First-principles data

As measured, Pt3Sn (Pm-3m) has a volume of 16.00 Å³/atom (diffraction). Within PET-OMat-S (machine-learned potential), Cu3Au-type Pt3Sn is found to have a mean atomic volume of 16.7 Å3/atom. TiVMo2O6 [R3, no. 146] ([0001] axis strained uniaxially by -1%) was studied in DFT (r2SCAN), where its mean atomic volume equals 10.5 Å3/atom. PtTi7 [Fm-3m] was studied in DFT-PBEsol, where its mean atomic volume equals 16.2 Å3/atom. MnFeCoNi [R3m, no. 160] (+1.5% biaxial strain parallel to (0001)) was studied in MEAM (force field), where its mean atomic volume equals 11.7 Å3/atom. Experimentally, unstrained CeN (Fm-3m) has a volume of 15.73 Å³/atom (diffraction). CeN [Fm-3m, no. 225] (+1% biaxial strain parallel to (111)) was studied in DFT-PBEsol, where its mean atomic volume equals 15.7 Å3/atom. Within rVV10, C16H10ZnN4S4 [C2, no. 5] is found to have a mean atomic volume of 11.9 Å3/atom. Within rVV10, Rh5Co [P-3m1, no. 164] (+0.5% biaxial strain parallel to (0001)) is found to have a mean atomic volume of 14.1 Å3/atom. Within DFT (r2SCAN), Sb4MnSe8 [R-3m, no. 166] is found to have a mean atomic volume of 26.3 Å3/atom. Pd5AuIn4 [P4/mmm, no. 123] (+3% biaxial strain parallel to (100)) was studied in MACE-MPA-0 (machine-learned potential), where its mean atomic volume equals 17.7 Å3/atom. Within DFT-PBEsol, ZrCu4Mg [F-43m, no. 216] is found to have a mean atomic volume of 14.1 Å3/atom. Within r2SCAN+D3(BJ)-ATM, Ti2ZrRuN4 [P-6m2, no. 187] is found to have a mean atomic volume of 10.4 Å3/atom. Within PET-MAD-S 1.6 (machine-learned potential), ScPt2Hg [P4/mmm, no. 123] is found to have a mean atomic volume of 17.4 Å3/atom. Rb2AgBr7 [I4/mmm, no. 139] was studied in DFT-PBEsol, where its mean atomic volume equals 34.2 Å3/atom. Within OFR2, Pb3SnHgSe5 [R3m] is found to have a mean atomic volume of 26.9 Å3/atom. Fe3Sn2 [R-3m] (at 3 GPa) was studied in SevenNet-l3i5 (machine-learned potential), where its mean atomic volume equals 15.8 Å3/atom. Measurements on Se (P21/c) find a volume of 30.28 Å³/atom (diffraction). Se [P2_1, no. 4] was studied in PET-OMAD-S+D3(BJ) (machine-learned potential) (remark: doubtful), where its mean atomic volume equals 23.5 Å3/atom.